Crystal; Symmetry; Case; Theory; Remark; Result; experimental value
intermetallic WPt₅; Cmmm; neutral vacant W site, 36-site supercell, μ_Pt at the Pt-rich limit; PBEsol; -; formation energy 0.10 eV; -
strontium nickel germanide SrNiGe₂; Cmmm; (100) surface, 10.3 Å thick layer; HSE06; -; work function 3.56 eV; -
copper zinc germanide Cu₉Zn₂Ge; P4/mmm; neutral vacant Cu site (site 2 of 4), 48 atoms per supercell, pure elements as reference; MACE-MPA-0 (machine-learned potential); -; formation energy 0.92 eV; -
Ge₅Se₆; C2/m; -; PBEsol; -; "lattice constant a 6.607 Å; lattice constant b 11.52 Å; lattice constant c 6.685 Å; density 5.795 g/cm³; mean distance to the nearest neighbour 2.652 Å; β of the conventional cell 109.5 °"; -
TiCo2Se3; P21/m; sheet, 1 layer; HSE06; doubtful; calculated band gap 0.53 eV; -
intermetallic FeNiZn₂ (110) surface; P4/mmm; 3.7 Å thick layer; r2SCAN; -; surface energy 1.75 J/m2; -
vanadium cobalt nickel silicide V₃CoNi₂Si₃; P3m1; substitutional Ga on the Si site (site 2 of 3), sublattice concentration 1/12; r2SCAN; doubtful; "lattice constant a 3.767 Å; lattice constant c 9.959 Å; mean distance from the doped site to its 10 nearest neighbours 2.597 Å; change in volume per atom 1.644 %"; -
CrVMoO7; P-1; Ti substituting for Cr, 1 in 4; r2SCAN; -; calculated gap between filled and empty levels 0.228 eV; -
thallium indium fluoride TlInF₃; I4/mmm; (100) surface, 8.6 Å thick layer; HSE06; -; surface energy 0.23 J/m2; -
CoNiAs; P-62m; -; PBEsol; -; density of states within about 0.4 eV of the Fermi level 0.859 states/eV per atom; -
Ti4Mo; I4/m; -; r2SCAN+D3(BJ)-ATM; -; density of states within about 0.2 eV of the Fermi level 1.484 states/eV per atom; -
intermetallic CaCu₂Al; P6₃/mmc; -; mBEEF; doubtful; density of states within about 0.4 eV of the Fermi level 0.440 states/eV per atom; -
intermetallic ZrAg₂; I4/mmm; -; PBEsol; -; volume 18.3 Å³/atom; -
vanadium phosphide VP₄; C2/c; -; r2SCAN+rVV10; doubtful: it includes the strain energy of another functional's geometry; formation energy -0.42 eV/atom; -
intermetallic Ta₄CuGa; P4/mcc; neutral interstitial O atom, 24 atoms per supercell, pure elements as reference; r2SCAN; -; formation energy -2.90 eV; -
titanium telluride TiTe₂; R3̄m; nanosheet, 2L; r2SCAN; -; work function 4.95 eV; TiTe2 (1T-CdI2 type, P-3m1): work function = 5.5 eV ((001) face, very-low-energy electron diffraction)
Zr3Ti3Au2; Pmm2; -; WC; -; density of states within about 0.4 eV of the Fermi level 1.121 states/eV per atom; -
Na2ZrF6; P-31m; neutral Na interstitial, 27-atom cell, from the pure elements; r2SCAN; -; formation energy 0.99 eV; -
orthorhombic perovskite ScVO₃; -; neutral vacant O site (site 2 of 2), 40 atoms per supercell, pure elements as reference; HSE06; doubtful: it includes the strain energy of another functional's geometry; formation energy 5.81 eV; -
SbSeCl; P3m1; nanosheet, 2L; r2SCAN; doubtful; electron affinity 4.37 eV; -
intermetallic LaPd₅Al₂; I4/mmm; -; r2SCAN; -; density of states within about 0.4 eV of the Fermi level 0.283 states/eV per atom; -
intermetallic Fe₂Pd₉Ni; P4/mmm; neutral vacant Fe site, supercell of 48 atoms; r2SCAN; doubtful; net spin moment of the cell 39.84 μB; -
intermetallic Ti₅Sn (100) surface; Cmmm; 4.0 Å thick layer; HSE06; -; density of states within about 0.2 eV of the Fermi level 0.645 states/eV per atom; -
intermetallic Hf₆Fe₅Ni; C2/m; -; PBEsol+DMFT; -; "largest lasting moment of a d shell in the paramagnet 0.273 μB; largest instantaneous moment of a d shell 1.672 μB"; -